When CuAlSeS (space group #24) is calculated with r²SCAN, the incompressibility is 80 GPa. We ran r²SCAN on Ag7In intermetallic (space group #225) and found that its incompressibility is 100 GPa. We ran r²SCAN on ordered ZnSn0.5Si0.5P2 (space group #82) and found that its incompressibility is 82 GPa. When CaFePdGe2 (calcium iron palladium germanide) (space group #119) is calculated with r²SCAN, the incompressibility is 91 GPa. We ran r²SCAN on YFe2Al10 intermetallic (space group #63) and found that its incompressibility is 102 GPa. When FeCoNiAl intermetallic (space group #216) is calculated with r²SCAN, the incompressibility is 182 GPa. When InTeF (space group P21/m) is calculated with r2SCAN+rVV10, the incompressibility is 25 GPa. When La2CoNi (space group Amm2) is calculated with r²SCAN, the incompressibility is 41 GPa. We ran r²SCAN on MgTeO4 (space group #14) and found that its incompressibility is 148 GPa. When CuMnO2 (space group C2/m) is calculated with r2SCAN+U, the incompressibility is 129 GPa. In experiments on it, the bulk modulus is 116 GPa (monoclinic distorted delafossite, powder, synchrotron XRD in diamond anvil cell). We ran r²SCAN on mullite-type Bi2Ga4O9 and found that its incompressibility is 104 GPa. In the lab, it shows a bulk modulus of 102 GPa (synchrotron powder XRD in diamond anvil cell). When MnInTaO6 (space group P42nm) is calculated with r2SCAN+U, the incompressibility is 222 GPa.